Simulation summary

[r²SCANh] GeN4Sn2 (space group P21/m, #11): computed direct band gap = 1.694 eV
[HSE06+D3(BJ)-ATM] O3Y2 (space group Pbcn, #60), in the In2O3 lattice: computed direct band gap = 6.174 eV; vs measured: unstrained O3Y2 (Ia-3): band gap 5.6 eV (approximate value)
[DFT-PBEsol] K2PdCl4 (space group P4/mmm), -0.75% biaxial strain in the (001) plane: computed direct band gap = 1.542 eV; vs measured: unstrained K2PdCl4 (P4/mmm): optical gap 1.83 eV (single crystal, 8 K, optical absorption)
[GW (G0W0@PBE)] LuO3Y (space group P3m1, #156), biaxially strained by -1% in the (0001) plane (remark: doubtful: the result may have an error that comes from the set-up or the analysis): computed direct band gap = 4.349 eV